Simulation summary

We ran SCAN on AgAlSiSe₄ (space group I-4) and found that its V/N is 24.5 Å^3/atom.
We ran PET-OMat-S (machine-learned potential) on Pr₂Zr₂O₅S₂ (space group I4/mmm) (+1.5% biaxial strain in the (001) plane) and found that its V/N is 18.2 Å^3/atom.
We ran r2SCAN meta-GGA on ZrTiGe (space group P-62m) (at 15 GPa) and found that its V/N is 16.9 Å^3/atom.
We ran HSE06 hybrid DFT on Na₂AgTl₃S₆ (space group C2/m) (+2.25% biaxial strain in the (001) plane) and found that its V/N is 22.4 Å^3/atom.
When copper manganese tin sulfide (Cu₂MnSnS₄) (space group Fmm2) is calculated with HSE06 hybrid DFT, the V/N is 20.8 Å^3/atom.
We ran HSE06+D3 on C₆H₁₆Ga₂Cl₄N₂ (space group P-1) and found that its V/N is 11.6 Å^3/atom.
When Ti4N3 (space group Cmmm) is calculated with DFT (PBEsol), the V/N is 10.5 Å^3/atom.
We ran SevenNet-0 (machine-learned potential) on Ta₃B₄ (space group Immm) and found that its V/N is 10.5 Å^3/atom. Experiment gives Ta3B4 (Immm) a volume of 10.30 Å³/atom (diffraction).
When Zn₅Ir₆Al (space group Immm) is calculated with SevenNet-0 (machine-learned potential), the V/N is 14.0 Å^3/atom.
We ran rVV10 on C46H54Si2 (space group P-1) (at 2 GPa) and found that its V/N is 8.2 Å^3/atom. As measured, C46H54Si2 (P-1) at ambient pressure has a volume of 9.48 Å³/atom (123 K, diffraction).
We ran PET-OMat-S (machine-learned potential) on Ba₆AlBiSb (space group P-6) and found that its V/N is 44.8 Å^3/atom.
When MgLaLuO₄ (space group Aem2) is calculated with DFT (PBEsol), the V/N is 12.7 Å^3/atom.
We ran PET-OMat-S (machine-learned potential) on Ba2Sr2SnS5 (space group P1) (P1 order with 50% unlike pairs) and found that its V/N is 30.0 Å^3/atom.
When Sc₂Al₃BN₆ (space group R3) (+2% biaxial strain in the (0001) plane) is calculated with SOGGA, the V/N is 10.7 Å^3/atom.
When Ba₅V₅O₁₄ (space group P-3m1) (+0.5% biaxial strain in the (0001) plane) is calculated with PET-OMat-S (machine-learned potential), the V/N is 15.3 Å^3/atom.
We ran PET-MAD-S 1.6 (machine-learned potential) on Ti4NbMo3Fe4 (space group P2/m) (at 8 GPa) and found that its V/N is 14.0 Å^3/atom.
When C6Al2Cl10N2S4 (space group P-1) (at 2 GPa) is calculated with HSE06+D3(BJ), the V/N is 19.3 Å^3/atom. As measured, C6Al2Cl10N2S4 (P-1) at ambient pressure has a volume of 22.63 Å³/atom (293 K, diffraction).
When MoSeTe (space group C2/m) is calculated with vdW-DF3-opt1, the V/N is 23.0 Å^3/atom.
We ran DFT (PBEsol) on LiAlSe2 (space group I-42d) and found that its V/N is 22.9 Å^3/atom.
We ran HSE06 hybrid DFT on CuAl₈ (space group I4/mmm) and found that its V/N is 15.7 Å^3/atom.
When RbLiWO4 (space group P63) is calculated with TPSS, the V/N is 19.1 Å^3/atom.
We ran MACE-MPA-0 (machine-learned potential) on TlSnBi (space group I4mm) and found that its V/N is 31.5 Å^3/atom.
We ran DFT (PBEsol) on Os₂PO₅ (space group I4₁/amd) (-3% uniaxial strain along [001]) and found that its V/N is 11.4 Å^3/atom.
When LiFeO₃ (space group R-3) is calculated with HSE06 hybrid DFT, the V/N is 9.4 Å^3/atom.
We ran r2SCAN meta-GGA on LuAgS2 (space group I41md) (at 1.5 GPa) and found that its V/N is 20.6 Å^3/atom.
When silver (Ag) (space group Im-3m) is calculated with EAM (force field), the V/N is 17.2 Å^3/atom. Measurements on Ag (Fm-3m) find a volume of 17.05 Å³/atom (293 K, diffraction).
We ran HSE06 hybrid DFT on silicon-III (+1.5% uniaxial strain along [110]) and found that its V/N is 18.3 Å^3/atom. Measurements on unstrained Si (Ia-3) find a volume of 18.26 Å³/atom (diffraction).
We ran DFT (PBEsol) on VHfS₄ (space group I-4) (spins alternating (101) planes) and found that its V/N is 24.2 Å^3/atom.
We ran HISS+SOC on CdHg3Te4 (space group I-42m) and found that its V/N is 34.3 Å^3/atom.
When Zr₇C₃N₄ (space group R-3m) (-1.5% uniaxial strain along [11-20]) is calculated with PET-MAD-S 1.6 (machine-learned potential), the V/N is 12.5 Å^3/atom.
When Ag₃Al₅ (space group Pmmm) is calculated with MACE-MPA-0 (machine-learned potential), the V/N is 16.8 Å^3/atom.
When In₆AlAs₆Bi (space group R3m) is calculated with r2SCAN meta-GGA, the V/N is 29.0 Å^3/atom.